First-principles data

Within Stillinger-Weber (force field), monoclinic ordered Hg0.2Zn0.8S0.2Te0.5Se0.3 (C2) is found to have a volume per atom of 25.9 Å³ per atom.

Within PBEsol, orthorhombic SrI2 (Pbca) is found to have a volume per atom of 40.3 Å³ per atom. Experimentally, it has a volume of 41.45 Å³/atom (diffraction).

rhombohedral Mo6Ta (R-3m) was studied in MACE-MPA-0 (machine-learned potential), where its volume per atom equals 16.0 Å³ per atom.

UGeTe (I4/mmm) was studied in MACE-MPA-0 (machine-learned potential), where its volume per atom equals 24.7 Å³ per atom. Experiment gives UGeTe (I4/mmm) a volume of 24.73 Å³/atom (diffraction).

monoclinic Al2CaSrO5 (Cm) was studied in r²SCAN, where its volume per atom equals 11.9 Å³ per atom.

Mg2B (P-3m1) was studied in HSE06, where its volume per atom equals 15.8 Å³ per atom.

Within PBEsol, rhombohedral AgK2Cs3Sb2 (R-3m) is found to have a volume per atom of 40.1 Å³ per atom.

Within LDA, monoclinic Sn3Zr2S7Se3 (Cm) is found to have a volume per atom of 22.4 Å³ per atom.

tetragonal Rh12PtCo2 (I4/m) was studied in PBEsol, where its volume per atom equals 13.3 Å³ per atom.

Within PBEsol, trigonal ordered Rb0.5K1.5NaAs (P3m1) is found to have a volume per atom of 32.6 Å³ per atom.

InAl4GaTe3Se3 (Cm) was studied in rev-vdW-DF2, where its volume per atom equals 29.2 Å³ per atom.

orthorhombic MoTiV2O8 (Cmm2) was studied in r2SCAN+rVV10, where its volume per atom equals 10.3 Å³ per atom.

monoclinic Cu4CaP2 (P2/m) was studied in PBEsol, where its volume per atom equals 14.0 Å³ per atom.

rhombohedral BiIr4As3S4 (R3) was studied in r²SCAN, where its volume per atom equals 17.3 Å³ per atom.

TiS3 (Cmcm) was studied in rVV10, where its volume per atom equals 19.3 Å³ per atom. Measurements on TiS3 (P21/m) find a volume of 18.12 Å³/atom (293 K, diffraction).

monoclinic ordered Cd0.6Zn0.4Se0.6S0.4 (Cm) was studied in PBEsol, where its volume per atom equals 24.3 Å³ per atom.